## Ga₂TeSe (P-3m1, No. 164), isolated sheet, thickness of 3 layers
PBE0@PBE results
calculated band gap: 2.0 eV
experiment: GaTe0.5Se0.5 (alloy, monoclinic, C2/m): band gap 1.8 eV (nanostructure, photoluminescence)

## Hf₂VS₆ (C2/m, No. 12)
PBE+D3(BJ) results
calculated band gap: 0.0 eV

## AlN (F-43m)
SCAN results
calculated band gap: 3.9 eV
experiment: band gap 5.34 eV (zinc blende, indirect)

## GeBi₂Te₄ (R-3m, No. 166), isolated sheet, thickness of 2 layers
r2SCAN+rVV10 results
calculated band gap: 0.9 eV
experiment: bulk GeBi2Te4 (R-3m): band gap 0.2 eV (0 K)

## In₃GaTe₂Se₂ (Cm, No. 8), isolated sheet, 1 layer thick
HSE06 results
calculated band gap: 2.0 eV

## rock-salt hafnium mononitride (Fm-3m, No. 225), (001)-oriented surface, t_film = 6.7 Å
r²SCAN results
calculated band gap: 0.0 eV
experiment: bulk HfN (Fm-3m): band gap 0 eV (a metal, no gap)

## CdZnS₂ (P3m1, No. 156), (11-20)-oriented surface, t_film = 5.9 Å
RPBE results
calculated band gap: 2.4 eV

## Y₂Ni₂BiSb (R3m, No. 160)
r²SCAN results
calculated band gap: 0.3 eV